* La2NiPt6Ge (#12): r2SCAN meta-GGA unscreened Drude plasma energy 2.94 eV, minimum unscreened plasma energy over polarizations 2.72 eV, energy of the lowest plasmon mode 21.83 eV, plasmonic quality factor −ε1/ε2 at 633 nm 0.02, solar-weighted absorptance of an optically thick sample 42 %, visible light transmittance of a 10 nm film 19 %
* CrBe12 (#139): r2SCAN meta-GGA main component Vzz of the EFG tensor at Cr -1.22 ×10²¹ V/m², Cr quadrupolar asymmetry parameter ηQ 0.00, magnitude of the Cr quadrupole coupling constant 4.42 MHz, max. NQR freq. (Cr) 2.21 MHz
* ScO (P63/mmc): r2SCAN meta-GGA ρλ product along the least favorable axis 29.3 ×10⁻¹⁶ Ω m²
* SrSO4 (#14): r²SCAN shifted to the HSE06 gap n (E ∥ b, λ = 589 nm) 1.63, index of refraction at 589 nm for light polarized perpendicular to the ab-plane 1.64, refractive index n along [100] at λ = 589 nm 1.66 [experimental value: SrSO4 (celestine, Pnma): refractive index = 1.622]
* C5H3AgBrNO3S (#15): r²SCAN+rVV10 V/N 12.2 Å3/atom [experimental value: volume = 12.77 Å³/atom (296 K, diffraction)]
* Ni3Ir2Cu (#70): r2SCAN meta-GGA total magnetic moment per atom 0.44 μB/atom
* C12H8O2S (P21): r²SCAN+rVV10 shifted to the HSE06 gap static refractive index n(0) 1.81, high-frequency relative permittivity 3.29, n(589 nm) 1.86, birefringence in the long-wavelength limit 0.267, birefringence at 589 nm 0.298, Abbe coefficient 23
* Sr2Ir4SnAs3 (#115): r2SCAN meta-GGA Sr 4d partial density of states at the Fermi level per eV per Sr atom 0.25, Ir 5d partial density of states at the Fermi level per eV per Ir atom 0.39, Sn 5s partial density of states at the Fermi level per eV per Sn atom 0.051, Sn 5p partial density of states at the Fermi level per eV per Sn atom 0.31, As 4s partial density of states at the Fermi level per eV per As atom 0.054, As 4p partial density of states at the Fermi level per eV per As atom 0.20